ordered In0.5Ga0.5N (P-4m2, tetragonal), -1.2% strain applied along the [001] axis by DFT-PBEsol -> C33 213.9 GPa, C44 105.1 GPa, energy difference ΔE with respect to the unstrained lattice 0.775 meV atom⁻¹, Hill-averaged Poisson ratio 0.304, longitudinal sound velocity vl (polycrystalline) 6.235 km/s, transverse acoustic velocity vT in polycrystalline form 3.311 km/s
AgGaTe2 (I-42d) by r2SCAN+rVV10 -> hole effective mass mh* harmonically averaged over directions 0.154 m₀
CuAl (P63/mmc, hexagonal) by DFT (r2SCAN) -> DOS within ~0.2 eV of EF 0.230 states/eV per atom, mean Fermi velocity ⟨vF⟩ 7.956 10⁵ m/s, Drude ħω_p (rms average over x, y and z) 6.128 eV, ħω_p,ab 5.986 eV, Drude plasma energy ħω_p along the c axis 6.404 eV, orientationally averaged ρλ figure of merit 12.83 10⁻¹⁶ Ω m²
gallium phosphide, biaxial ε∥ = -3%, (111) plane by MACE-MPA-0 (machine-learned potential) -> energy difference ΔE with respect to the unstrained lattice 19.59 meV atom⁻¹, mean in-plane normal stress in the tension-positive convention -5.133 GPa
smithsonite (zinc carbonate) by HSE06@PBE -> computed band gap 5.84 eV
CuAu-ordered InGaP2 (P-4m2), -1.5% biaxial strain in the (001) plane by rev-vdW-DF2 -> computed Eg (direct) 0.797 eV; vs experimental value: unstrained Ga0.5In0.5P (alloy, F-43m): band gap 1.9 eV (298 K, direct, random alloy (disordered Ga/In))
epsilon-iron monosilicide, at 16 GPa by PET-OMAD-S (machine-learned potential) -> isotropic shear modulus μ (Hill approximation) 157.7 GPa, modulus of elasticity (Hill average) 402.0 GPa, C11 498.3 GPa, C12 196.1 GPa, C44 162.3 GPa, Hill-averaged Poisson ratio 0.274; vs experimental value: FeSi (P213) at ambient pressure: shear modulus 116.5 GPa (ultrasonic interferometry with synchrotron X-rays), Young's modulus 310 GPa, C11 316.7 GPa (single crystal, 300 K), C12 112.9 GPa (single crystal, 292.8 K, ultrasonic pulse-echo), C44 139.2 GPa (single crystal, 6.5 K, ultrasonic pulse-echo)
B2 ruthenium aluminide (Pm-3m, cubic) by DFT (r2SCAN) -> V/N 13.3 Å^3/atom; vs experimental value: volume 13.39 Å³/atom (diffraction)
wurtzite cadmium selenide (P63mc, hexagonal) by PET-OMAD-S (machine-learned potential) -> V/N 28.2 Å^3/atom; vs experimental value: volume 28.05 Å³/atom (diffraction)
Al2W3TiC2 (P3m1, trigonal) by DFT (r2SCAN) -> bulk modulus K 205 GPa
silver, biaxial ε∥ = -3%, (001) plane by WC -> V/N 16.7 Å^3/atom; vs experimental value: unstrained Ag (Fm-3m): volume 17.05 Å³/atom (293 K, diffraction)
AlBNSb (R3m) by DFT (LDA) -> ΔEf -0.33 eV per atom
AuHf2 (I4/mmm, tetragonal) by PET-OMAD-S (machine-learned potential) -> bulk modulus K 131 GPa
OsZr (Pm-3m, cubic) by DFT-PBEsol -> bulk resistivity at room temperature 4.1 μΩ-cm
antiperovskite Sr3NSb (Pm-3m, cubic), biaxial ε∥ = +1.6%, (111) plane by PW91 -> computed band gap 0.23 eV; vs experimental value: unstrained Sr3NSb (Pm-3m): band gap 1.15 eV (powder, diffuse reflectance)
C15 Zn2Hf (Fd-3m, cubic) by DFT (r2SCAN) -> V/N 16.1 Å^3/atom; vs experimental value: volume 16.34 Å³/atom (diffraction)